{"formula": "In3Ga2AlP6", "sg": "Cm", "case": "+1% uniaxial strain along [100]", "xc": "DFT (r2SCAN)", "mean atomic volume [Å³ per atom]": 23.1}
{"formula": "CdZnSe2", "sg": "P-4m2", "xc": "DFT (PBE)", "wavenumber of the lowest-lying optical phonon at the Brillouin zone centre (negative if imaginary) [cm⁻¹]": 52.21}
{"formula": "PbSi5C6", "sg": "P3m1, #156", "xc": "GFN1-xTB (tight binding)", "mean atomic volume [Å³ per atom]": 12.2}
{"formula": "ordered AlAs0.5Sb0.5", "sg": "P3m1, #156", "case": "in the Ga2AsSb lattice", "xc": "DFT (PBEsol)", "bulk modulus [GPa]": 64}
{"formula": "AgSn3", "sg": "P-6m2", "xc": "DFT (r2SCAN)", "density of states within about 0.2 eV of the Fermi energy [states/eV per atom]": 0.448, "avg. Fermi velocity vF [10⁵ m/s]": 10.19}
{"formula": "Ta2NbC3", "sg": "Immm, #71", "case": "-3.6% axial strain along [100] at fixed cross-section", "xc": "DFT (PBEsol)", "computed Eg [eV]": 0.00}
{"formula": "LaScO3", "sg": "P3m1, #156", "xc": "MACE-MPA-0 (machine-learned potential)", "mean atomic volume [Å³ per atom]": 14.3, "observed": "LaScO3 (Pnma): volume = 13.31 Å³/atom (diffraction)"}
{"formula": "Ba2SiVS6", "sg": "P-3m1, #164", "case": "in the Ba2TiVS6 lattice", "xc": "DFT-LDA", "remark": "doubtful", "spin polarization near the Fermi level [%]": 85.34, "largest local spin magnetic moment μ_spin [μ_B]": 0.913}
{"formula": "ordered SnS0.4Se1.6", "sg": "P-3m1, #164", "xc": "optB88-vdW", "mean atomic volume [Å³ per atom]": 26.7}
{"formula": "ordered In0.25Ga0.25Al0.5Sb", "sg": "P-4m2, #115", "case": "uniaxial strain ε = -1% along [110]", "xc": "PBE+D3(BJ)", "remark": "doubtful: the gap is so narrow that the bands may be inverted", "directionally averaged hole effective mass (harmonic mean) [m_0]": 0.057}
{"formula": "HfO2", "sg": "P42/nmc, #137", "xc": "GW (G₀W₀@PBE)", "computed Eg [eV]": 6.33, "observed": "HfO2 (monoclinic, P21/c): band gap = 5.7 eV"}
{"formula": "TlNaI2", "sg": "P4/mmm, #123", "case": "in the TlInI2 lattice", "xc": "hybrid DFT (HSE06)", "computed Eg [eV]": 2.74}